| Crystal | Space group | System | Theory | Result | experiment |
|---|---|---|---|---|---|
| Pd₆In | R3̄, no. 148 | on the lattice of Au6In | PBEsol | near-Fermi-level density of states (DOS, window half-width ≈ 0.2 eV) 1.045 states/eV per atom | - |
| Mn8Ge | I4/mmm | +1.6% biaxial strain in the (001) plane | HSE06 | calculated Eg 0.00 eV | - |
| Na2O | Fd-3m | - | r²SCAN+rVV10 | cell volume per atom 40.7 Å3/atom | Na2O (Fm-3m): volume = 14.25 Å³/atom (diffraction) |
| La₈Pt₂Se₂TeS₃ | C2/m, no. 12 | - | MVS | near-Fermi-level density of states (DOS, window half-width ≈ 0.4 eV) 0.641 states/eV per atom | - |